DFT results

At the PBEsol level, ordered Sn<sub>0.5</sub>Si<sub>0.5</sub>ZrO<sub>4</sub> in P-42m, No. 111 (under 7.5 GPa) shows a mean atomic volume of 10.2 Å³ per atom.
At the r2SCAN level, TiF in P6<sub>3</sub>mc, No. 186 (under 10 GPa) shows an average DOS within approximately ±0.2 eV of the Fermi level of 0.260 states/eV per atom, a spin polarization around the Fermi energy of -38.82 % and a maximum site-projected spin moment of 0.643 μB.
According to r2SCAN+D4, Na<sub>2</sub>NCl in P-6m2, No. 187 has an average DOS within approximately ±0.2 eV of the Fermi level of 0.294 states/eV per atom.
At the PBE+D3(BJ) level, cassiterite (SnO<sub>2</sub>) (-1% equibiaxial strain in (001)) shows a ΔE vs. the undeformed cell of 2.127 meV atom⁻¹ and a direction-averaged in-plane stress σ<sub>ip</sub> (positive for tension) of -2.737 GPa.
According to PET-OMat-S (machine-learned potential), ZnSnO<sub>3</sub> in R-3, No. 148 (constrained to the ZnGeO<sub>3</sub> lattice) has an elastic constant C<sub>44</sub> of 52.47 GPa.
According to SCAN, CsAgMoS4 in F-43m has a theoretical lowest direct band-gap energy E<sub>dir</sub> of 2.057 eV.
At the r2SCAN level, TaVC2 in P4/mmm (on the lattice of TaNbC2) shows an elastic constant C<sub>13</sub> of 102.1 GPa, an elastic constant C<sub>33</sub> of 435.5 GPa, an elastic constant C<sub>44</sub> of 170.6 GPa, an isotropic Poisson ratio (VRH) of 0.186, a polycrystalline longitudinal sound velocity of 6.838 km s⁻¹ and a transverse elastic wave velocity in the polycrystal of 4.248 km s⁻¹.
At the PET-MAD-S 1.6 (machine-learned potential) level, LiMgAgSn in F-43m, No. 216 shows a bulk elastic modulus of 56 GPa.
According to r2SCAN, Ni<sub>2</sub>CuAl<sub>2</sub> in I4/mmm, No. 139 has an average DOS within approximately ±0.2 eV of the Fermi level of 0.398 states/eV per atom.
According to PBEsol, Y<sub>2</sub>Sc<sub>4</sub>AlN<sub>7</sub> in I4mm, No. 107 has a mean atomic volume of 11.9 Å³ per atom.
At the MACE-MPA-0 (machine-learned potential) level, NbV<sub>2</sub>MoS<sub>6</sub> in R3, No. 146 (+0.5% equibiaxial strain in (0001)) shows a mean atomic volume of 17.0 Å³ per atom.
According to WC, V<sub>6</sub>SiAs in Pm-3, No. 200 (remark: doubtful: it includes the strain energy of another functional's geometry) has a formation enthalpy of -0.50 eV/atom.
At the PET-OMAD-S (machine-learned potential) level, ordered CdSe<sub>0.5</sub>Te<sub>0.5</sub> in R3m, No. 160 ((0001)-plane biaxial strain: +2%, cell clamped out of plane) shows a lowest Γ-point phonon frequency excluding acoustic modes (imaginary reported as negative) of 30.73 cm-1.
According to GFN1-xTB (tight binding), ordered Ga<sub>2</sub>Sb<sub>0.5</sub>P<sub>1.5</sub>As in Cm, No. 8 (+2% equibiaxial strain in (001)) has a ΔE vs. the undeformed cell of 3.699 meV atom⁻¹ and a direction-averaged in-plane stress σ<sub>ip</sub> (positive for tension) of 1.185 GPa.
According to r2SCAN+rVV10, InNaO in P4/mmm, No. 123 has an average DOS within approximately ±0.2 eV of the Fermi level of 0.193 states/eV per atom.
According to rev-vdW-DF2, GeBiSb3Te7 in P3m1 (+1.5% biaxial strain in the (0001) plane) has a perpendicular strain ε<sub>⊥</sub> along the (0001) normal of -1.619 %.
Measurements on unstrained GaN (F-43m) find a highest zone-centre phonon of 552 cm⁻¹. According to PET-OMAD-S (machine-learned potential), cubic GaN (+1.6% strain applied along the [001] axis) (remark: without LO-TO splitting) has a top zone-centre optical mode of 530 cm-1.
According to PBEsol+D3(BJ), CsLiSnN2 in P-4m2 (+1% biaxial strain in the (001) plane) has an orientationally averaged effective hole mass (harmonic average) of 1.436 m0, a ΔE vs. the undeformed cell of 1.530 meV atom⁻¹ and a direction-averaged in-plane stress σ<sub>ip</sub> (positive for tension) of 1.335 GPa.
At the PBEsol level, AgAu<sub>2</sub> in Immm, No. 71 (-3% equibiaxial strain in (001)) (remark: without LO-TO splitting) shows a top zone-centre optical mode of 155 cm-1.
At the PBE level, Hf3ZrO8 in P-42m shows a mean atomic volume of 11.3 Å³ per atom.
At the PBEsol level, MoFeB2 in Pmc21 (-2% biaxial strain in the (100) plane) shows a length of lattice vector a of 3.023 angstrom, a cell parameter along the b axis of 4.240 angstrom, a cell parameter along the c axis of 5.556 angstrom, a D<sub>calc</sub> of 8.089 g cm⁻³, an average nearest-neighbor distance of 1.982 angstrom and a min. Mo–1NN distance of 2.233 angstrom.
According to HSE06, Hg<sub>3</sub>Cd<sub>3</sub>SeTe<sub>5</sub> in P3m1, No. 156 (constrained to the Hg<sub>3</sub>Zn<sub>3</sub>SeTe<sub>5</sub> lattice) has a theoretical lowest direct band-gap energy E<sub>dir</sub> of 0.714 eV.
At the PBE level, TaVO<sub>5</sub> in Pmc2<sub>1</sub>, No. 26 (constrained to the TaNbO<sub>5</sub> lattice) shows a theoretical lowest direct band-gap energy E<sub>dir</sub> of 1.859 eV.
According to PET-OMat-S (machine-learned potential), HfZn<sub>2</sub>Ga in P4/mmm, No. 123 has a formation enthalpy of -0.34 eV/atom.